Simulation summary

formula, symmetry, functional, result, measured
BPS₄, P4̄n2, r2SCANh, calculated least direct gap 3.24 eV; density 2.34 g/cm³; energy above competing phases 34 meV/atom, "BPS4 (alloy, Ibam): band gap 3.3 eV (UV-vis-NIR spectroscopy); BPS4 (α, orthorhombic, I222): density 1.98 g/cm³ (experimental, not X-ray)"
CuH₂F₄, P2₁/c, r2SCAN, largest atomic moment 0.78 μB; magnetisation 0.00 T; lead of parallel spins over the best other order -7 meV per magnetic atom, -
YSiI, P3̄m1, r2SCAN+rVV10, volume 27 Å³ per atom, -
cubic Sb₂O₃, -, PBE, density 5.00 g/cm³; energy above competing phases -82 meV/atom; cohesive energy 4.23 eV/atom, "density 5.5 g/cm³ (senarmontite, specific gravity of mineral); Sb2O3 (phase not stated): cohesive energy 4.14 eV per atom (heats of formation)"
Cs₂KAu₃Sb₂, R3̄m, r2SCAN+rVV10, magnetic moment 0.0 μB per atom, -
SrSnS₃, Pnma, r2SCAN, volume 23 Å³ per atom, -
ZnPtSeO₆, P312, r2SCAN, density 7.60 g/cm³; energy above competing phases 71 meV/atom; cohesive energy 3.80 eV/atom, -
MnS₂, P4̄m2, PBE, formation energy -0.3 eV per atom, MnS2 (Pa-3): formation enthalpy -225.71 kJ/mol (298 K)